DFT results

Within r2SCAN, zirconium indium nitride (Zr<sub>3</sub>InN) (#221) (remark: without LO-TO splitting) is found to have a highest optical phonon frequency at Γ of 482 cm^-1. MnZnP2O7 (C2) was studied in r2SCAN (remark: without LO-TO splitting), where its highest optical phonon frequency at Γ equals 1107 cm^-1. GaNaSeTe (#24) was studied in r2SCAN (remark: without LO-TO splitting), where its highest optical phonon frequency at Γ equals 243 cm^-1. Within PBEsol, MgBaAsBr (#129) (remark: without LO-TO splitting) is found to have a highest optical phonon frequency at Γ of 267 cm^-1. HgCd<sub>3</sub>S<sub>2</sub>Se<sub>2</sub> (#160) (applied [0001]–[11-20] shear of +1.12%) was studied in Stillinger-Weber (force field) (remark: without LO-TO splitting), where its highest optical phonon frequency at Γ equals 363 cm^-1. the Ti-W-In compound Ti<sub>2</sub>WIn (#123) (under uniaxial strain of +2% in the [110] direction) was studied in PET-OMat-S (machine-learned potential) (remark: without LO-TO splitting), where its highest optical phonon frequency at Γ equals 284 cm^-1. Within GFN1-xTB (tight binding), 1T-PtS2 (P-3m1) (+3% biaxial strain in the (10-10) plane, other dimensions held) (remark: without LO-TO splitting) is found to have a highest optical phonon frequency at Γ of 442 cm^-1. When PtS2 (P-3m1) is measured, the highest zone-centre phonon is 343 cm⁻¹ (film, Raman). calcium silver cadmium silicide (CaAgCdSi<sub>2</sub>) (#119) was studied in MACE-MPA-0 (machine-learned potential) (remark: without LO-TO splitting), where its highest optical phonon frequency at Γ equals 428 cm^-1.